Simulation summary

Calculations on RbAlGe$_{2}$Te$_{6}$ (P1) with HSE yield a calculated direct gap E$_{g}$^dir of 1.74 eV.

With HSE, we obtain for TlInI2 (R-3m) a calculated direct gap E$_{g}$^dir of 2.04 eV.

With HSE, we obtain for LaP$_{3}$O$_{9}$ (C222$_{1}$) a calculated direct gap E$_{g}$^dir of 7.51 eV.

Calculations on LuAgCd$_{2}$Se$_{4}$ (P3m1) with HSE yield a calculated direct gap E$_{g}$^dir of 1.76 eV.

Calculations on AgHgGaTe$_{3}$ (C222$_{1}$) with HSE06+D3 yield a calculated direct gap E$_{g}$^dir of 0.91 eV, a density of 6.87 g/cc and a formation energy ΔE$_{cp}$ relative to the most competing phases of 5 meV per atom.

With r²SCAN, we obtain for Sr$_{3}$BeO$_{4}$ (R$\bar{3}$c) a calculated direct gap E$_{g}$^dir of 3.87 eV.

Calculations on BaAlSiH (P3m1) with r²SCAN yield a calculated direct gap E$_{g}$^dir of 1.40 eV.

Calculations on ordered HgWTe$_{0.5}$Se$_{1.5}$ (P3m1) (without spin polarization) with r2SCAN+rVV10 yield a calculated direct gap E$_{g}$^dir of 1.27 eV.

Calculations on nadorite (PbSbO$_{2}$Cl) with HSE yield a calculated direct gap E$_{g}$^dir of 2.84 eV, a density of 6.91 g/cc and a formation energy ΔE$_{cp}$ relative to the most competing phases of -29 meV per atom. As measured, PbSbO2Cl (Cmcm) has a density of 7.06 g/cm³ (nadorite, single crystal, calculated from X-ray cell).

With HSE, we obtain for cubic NaMgH$_{3}$ a calculated direct gap E$_{g}$^dir of 6.17 eV.

With HSE, we obtain for CuAl$_{4}$As$_{3}$Se$_{2}$ (I$\bar{4}$m2) a calculated direct gap E$_{g}$^dir of 1.89 eV.

Calculations on La$_{2}$MnPtO$_{6}$ (R$\bar{3}$) with HSE yield a calculated direct gap E$_{g}$^dir of 2.54 eV.

With r2SCAN+D4, we obtain for Ti$_{2}$O$_{3}$(CNO)$_{2}$ (P$\bar{1}$) a calculated direct gap E$_{g}$^dir of 2.37 eV.

Calculations on AgAlTe$_{2}$ (I$\bar{4}$2d) with HSE yield a calculated direct gap E$_{g}$^dir of 2.07 eV. In the lab, it shows a band gap of 2.27 eV (chalcopyrite, direct).

With HSE, we obtain for KCaI3 (Cmcm) a calculated direct gap E$_{g}$^dir of 4.77 eV and a calculated energy gap including spin-orbit interaction of 4.31 eV.

Calculations on K$_{2}$CuSbCl$_{6}$ (Fm$\bar{3}$m) with HSE yield a calculated direct gap E$_{g}$^dir of 2.85 eV.

Calculations on LiBiTe$_{2}$ (I4$_{1}$/amd) with rev-vdW-DF2 yield a calculated direct gap E$_{g}$^dir of 0.33 eV.

With HSE, we obtain for Y$_{2}$TeF$_{4}$ (R$\bar{3}$m) a calculated direct gap E$_{g}$^dir of 3.15 eV.

With HSE, we obtain for CaZn2N2 (P-3m1) a calculated direct gap E$_{g}$^dir of 1.89 eV. When it is measured, the band gap is 1.9 eV (crystalline CaZn2N2, powder, 300 K, optical absorption).

Calculations on perovskite CaZrS$_{3}$ (Pnma) with r2SCAN+rVV10 yield a calculated direct gap E$_{g}$^dir of 1.53 eV.

Calculations on CuGaCl$_{4}$ (P$\bar{4}$2c) with HSE06+D3 yield a calculated direct gap E$_{g}$^dir of 3.91 eV, a density of 3.19 g/cc and a formation energy ΔE$_{cp}$ relative to the most competing phases of -42 meV per atom.

With HSE, we obtain for ordered BiSBr$_{0.5}$Cl$_{0.5}$ (P3m1) a calculated direct gap E$_{g}$^dir of 2.29 eV.

With HSE, we obtain for Pb$_{2}$ZnWO$_{6}$ (I4mm) a calculated direct gap E$_{g}$^dir of 4.00 eV.

With HSE, we obtain for LiTl2GaF6 (Fm-3m) a calculated direct gap E$_{g}$^dir of 5.36 eV.